First-principles data

compound	space group	functional	result	observed
SnSi2S6	Fdd2	hybrid DFT (HSE06)	calculated least direct gap 3.40 eV	-
CaSnF6	R-3	r2SCAN0	calculated least direct gap 9.66 eV; density 3.14 g/cm³; energy above competing phases -100 meV/atom	-
Ca2MgF6	Immm	hybrid DFT (HSE06)	calculated least direct gap 9.18 eV	-
KBH4	P42/nmc	DFT (PBE)	calculated least direct gap 6.14 eV	-
Ra2PtI2	Pnma	hybrid DFT (HSE06)	calculated least direct gap 2.49 eV	-
CuFeBr4	P-42c	r2SCAN+U+rVV10	calculated least direct gap 1.10 eV	-
Tl3BiTe3	R3c	hybrid DFT (HSE06)	calculated least direct gap 1.32 eV	-
LiOCN	Cm	DFT (PBE)	calculated least direct gap 5.21 eV	-
BiBO3	P21/c	hybrid DFT (HSE06)	calculated least direct gap 4.41 eV; density 6.64 g/cm³; energy above competing phases -11 meV/atom	-
As2SeS2	C2	hybrid DFT (HSE06)	calculated least direct gap 2.10 eV	-
CsHSO4	P-1	hybrid DFT (HSE06)	calculated least direct gap 7.43 eV	-
BiSI	Pnma	DFT (PBE)	calculated least direct gap 1.91 eV	smallest direct gap = 1.63 eV (room-temperature photoluminescence peak)